First-principles data

zinc-blende ZnSe (F-43m); PET-MAD-S 1.6 (machine-learned potential); Tr(κL)/3 at room temperature 21.46 W/(m·K); isotopically pure lattice thermal conductivity κ_pure at room temperature, averaged over x, y and z 22.90 W/(m·K); vs experiment: thermal conductivity 0.19 W/(cm K) (298 K)
Cu3AlGa2O6 (#12); r²SCAN; mean atomic volume 10.6 Å3/atom
Al3PSb2 (#156); LAK (remark: doubtful: it includes the strain energy of another functional's geometry); ΔEf -0.31 eV per atom
Sc3Ir2In3 (P-62m), on the lattice of Ti3Ir2In3; MS2; electronic DOS in a window of about ±0.2 eV centered on the Fermi energy 0.583 states/eV per atom
Ag2GeO3 (Cc); r²SCAN; frequency of the lowest Γ-point optical mode (negative values denote imaginary frequencies) 19.33 1/cm
LiNbRhTl (F-43m); HSE06; theoretical minimum direct band gap 1.424 eV
MgPb2S2Se (#139), P = 4 GPa; HSE06; theoretical electronic band gap 1.44 eV
Zn2In (#63); r²SCAN; ΔEf 0.12 eV per atom
Ba3Sc2Cu2O5S2 (I4/mmm), -0.75% uniaxial strain along [001]; HSE06; theoretical electronic band gap 2.98 eV; vs experiment: unstrained Ba3Sc2Cu2O5S2 (I4/mmm): band gap 3.24 eV (powder, diffuse reflectance)
Rb2SBr4 (#139); HLE17; effective mass of electrons 1.17 m₀
MgYAu2Cd2 (#164); HSE06; frequency of the lowest Γ-point optical mode (negative values denote imaginary frequencies) 48.55 1/cm
NaBi2TaO6 (#146), (10-10) plane strained biaxially by +1.5%; HSE06; theoretical electronic band gap 4.19 eV
MoPt2Al (P4/mmm); PBEsol; mean atomic volume 14.5 Å3/atom
CuNiGe3O8 (Cm); SOGGA; magnetic moment 0.23 Bohr magnetons per atom
Sn2SiC (#156); PBEsol (remark: doubtful); electronic DOS in a window of about ±0.2 eV centered on the Fermi energy 0.403 states/eV per atom
Cu2Ag3 (#71); HSE06; electronic DOS in a window of about ±0.2 eV centered on the Fermi energy 0.214 states/eV per atom
ordered Sn0.25Si0.75 (#63); AM05; electronic DOS in a window of about ±0.2 eV centered on the Fermi energy 0.179 states/eV per atom
InSnF5 (#71), (001) plane strained biaxially by +1.5%; HSE06; theoretical minimum direct band gap 4.004 eV
Ba2AuAs (#225); GW (G0W0@r²SCAN); theoretical minimum direct band gap 1.319 eV
CsCl-type MgSc; BEEF-vdW; mean atomic volume 23.3 Å3/atom
InGa2BP3Sb (#38); HSE06; mean atomic volume 21.0 Å3/atom
TiRu2RhAl2 (#65), +2.4% axial strain in the [010] direction; r²SCAN; theoretical electronic band gap 0.00 eV
In7Zn2 (#162), using the In7Pb2 cell parameters; HSE12s (remark: without LO-TO splitting); highest Γ-point phonon frequency 92 1/cm
Rb2SnZn2Te4 (C2/m); PET-MAD-S 1.6 (machine-learned potential) (remark: without LO-TO splitting); highest Γ-point phonon frequency 193 1/cm
B6C (#166); BEEF-vdW; mean atomic volume 7.8 Å3/atom; vs experiment: B6C (Cmcm): volume 8.21 Å³/atom (diffraction)
Zr2AlN (R3m), on the lattice of Zr2GaN; PBEsol; electronic DOS in a window of about ±0.2 eV centered on the Fermi energy 0.403 states/eV per atom; ⟨vF⟩ 4.445 10⁵ m/s; free-carrier plasma energy averaged over all directions 3.861 eV; intraband plasma frequency ωp (E ∥ ab) 4.242 eV; Drude plasma frequency for light polarized along c 2.956 eV; ρ0λ averaged over transport directions 16.47 10⁻¹⁶ Ω m²
Zr2PdH2 (I4/mmm); SevenNet-0 (machine-learned potential); ΔEf -0.56 eV per atom
Sr3Se2Te (#164); PBEsol; mean atomic volume 31.9 Å3/atom
InGa4As2Sb3 (#160), +1.5% axial strain in the [0001] direction; HSE06; strain energy 2.075 meV atom⁻¹; uniaxial stress (+ tensile, − compressive) 1.594 GPa
Ca2MgSe3 (#9); r²SCAN; mean atomic volume 32.0 Å3/atom
ZnHgS2 (Pmn21); r²SCAN; frequency of the lowest Γ-point optical mode (negative values denote imaginary frequencies) 13.07 1/cm
ordered SnSe0.75Te0.25 (#47); PBEsol; frequency of the lowest Γ-point optical mode (negative values denote imaginary frequencies) -28.81 1/cm